Calculated properties

[PBEsol] orthorhombic YIrAl in No. 74: enthalpy of formation = -0.84 eV/atom
[PBEsol] orthorhombic ordered K0.5Na0.5LiTe in No. 49, 2 + 2 superlattice: volume = 26.8 Å^3/atom
[r2SCAN] Pt2CuAl in P4/mmm (remark: doubtful: it includes the strain energy of another functional's geometry): enthalpy of formation = -0.74 eV/atom
[HSE03] cubic SrTiO3 in Pm-3m: theoretical band gap = 3.03 eV [measured: band gap = 3.2 eV (powder, photoelectrochemical photocurrent spectrum)]
[r2SCAN] orthorhombic NaAgCl2 in No. 47, 3 + 3 superlattice (remark: doubtful): direction-averaged hole mass m_h (harmonic mean) = 1.175 m0
[MACE-MPA-0 (machine-learned potential)] monoclinic InGaNAs in No. 6, 1 + 1 superlattice: modulus of rigidity (Hill average) = 25.29 GPa, isotropic Young's modulus in the Voigt–Reuss–Hill (VRH) scheme = 67.85 GPa, Poisson's ratio (Hill) = 0.342, Vickers hardness (empirical model) = 3.818 GPa, polycrystalline P-wave velocity = 4.240 km s⁻¹, speed of sound (shear waves, polycrystal) = 2.080 km s⁻¹
[PBE+D4] tetragonal CuAuAgIn in No. 123, 1 + 1 superlattice: volume = 16.7 Å^3/atom
[PBEsol] tetragonal ordered HfGe0.5Si0.5O4 in No. 82 (remark: doubtful): direction-averaged hole mass m_h (harmonic mean) = 1.401 m0